r²SCAN predicts that LaTeO$_3$F (space group P-1, no. 2) (+1% [100] uniaxial strain) has a unit cell dimension a of 4.676 Å, a lattice parameter b of 6.935 Å, a unit cell dimension c of 7.412 Å, a volumetric mass density of 4.676 g/cm³, a mean nearest-neighbour distance of 2.029 Å and a shortest Te–neighbor distance in the first coordination shell of 1.847 Å.
As measured, YPd2Sn (Fm-3m) at ambient pressure has a = 6.719 Å (powder X-ray diffraction). r²SCAN predicts that YPd2Sn (space group Fm-3m) (at 10 GPa) has a unit cell dimension a of 6.595 Å, a volumetric mass density of 9.735 g/cm³, a mean nearest-neighbour distance of 2.856 Å, a shortest Pd–neighbor distance in the first coordination shell of 2.856 Å, a longest Pd–X distance (X = first-shell neighbor) of 2.856 Å and a volumetric strain of -6.805 %.
r2SCAN+D3(BJ) gives titanium tritelluride (TiTe$_3$) (space group P2$_1$/m, no. 11) (pressure: 4 GPa) a unit cell dimension a of 5.763 Å, a lattice parameter b of 3.643 Å, a unit cell dimension c of 9.586 Å, a volumetric mass density of 7.184 g/cm³, a mean nearest-neighbour distance of 2.787 Å and a shortest Ti–neighbor distance in the first coordination shell of 2.779 Å.
r²SCAN gives V$_3$Cu$_2$ (space group I4/mmm, no. 139) (pressure: 4 GPa) a unit cell dimension a of 2.991 Å, a unit cell dimension c of 13.74 Å, a volumetric mass density of 7.563 g/cm³, a mean nearest-neighbour distance of 2.500 Å and an average distance from the V site to its first coordination shell of 2.664 Å.
HSE06+D3 gives TiAs$_2$S$_6$ (space group R3, no. 146) (biaxially strained by -1.5% in the (0001) plane) a unit cell dimension a of 6.096 Å, a unit cell dimension c of 19.92 Å, a volumetric mass density of 3.030 g/cm³, a mean nearest-neighbour distance of 2.185 Å, a shortest As–neighbor distance in the first coordination shell of 2.154 Å and a longest As–X distance (X = first-shell neighbor) of 2.345 Å.
r²SCAN predicts that BaP3 (space group C2/m) (+2% biaxial strain in the (100) plane) has a unit cell dimension a of 11.60 Å, a lattice parameter b of 7.848 Å, a unit cell dimension c of 4.873 Å, a volumetric mass density of 3.745 g/cm³, a mean nearest-neighbour distance of 2.458 Å and a shortest P–neighbor distance in the first coordination shell of 2.188 Å.
r²SCAN predicts that LaPdGeN (space group P4/nmm, no. 129) has a unit cell dimension a of 3.982 Å, a unit cell dimension c of 8.864 Å, a volumetric mass density of 7.844 g/cm³ and a mean nearest-neighbour distance of 2.157 Å.
Measurements on RaF2 (Fm-3m) find a = 6.368 Å (fluorite type) and a density of 6.75 g/cm³ (C1). HSE gives fluorite-type radium fluoride a unit cell dimension a of 6.400 Å, a volumetric mass density of 6.689 g/cm³, a mean nearest-neighbour distance of 2.771 Å and a mean separation ⟨d⟩ between radium and its 8 closest neighbors of 2.771 Å.
r²SCAN gives ordered Ga$_{0.75}$Al$_{0.25}$N (space group P3m1, no. 156) (biaxially strained by -2.4% in the (0001) plane) a unit cell dimension a of 3.091 Å, a unit cell dimension c of 10.41 Å, a volumetric mass density of 5.632 g/cm³, a mean nearest-neighbour distance of 1.902 Å, a shortest Al–neighbor distance in the first coordination shell of 1.882 Å and a longest Al–X distance (X = first-shell neighbor) of 1.884 Å.
r²SCAN gives IrPdO4 (space group Cmmm) (+0.75% biaxial strain in the (001) plane) a unit cell dimension a of 6.407 Å, a lattice parameter b of 6.423 Å, a unit cell dimension c of 3.167 Å, a volumetric mass density of 9.240 g/cm³, a mean nearest-neighbour distance of 1.957 Å and a shortest Pd–neighbor distance in the first coordination shell of 2.000 Å.
r²SCAN gives In5PAs2Sb2 (space group Imm2) a unit cell dimension a of 4.417 Å, a lattice parameter b of 22.06 Å, a unit cell dimension c of 6.245 Å, a volumetric mass density of 5.449 g/cm³ and a mean nearest-neighbour distance of 2.651 Å.
r²SCAN gives TiTaMoIr (space group F-43m, no. 216) a unit cell dimension a of 6.306 Å, a volumetric mass density of 13.69 g/cm³ and a mean nearest-neighbour distance of 2.731 Å.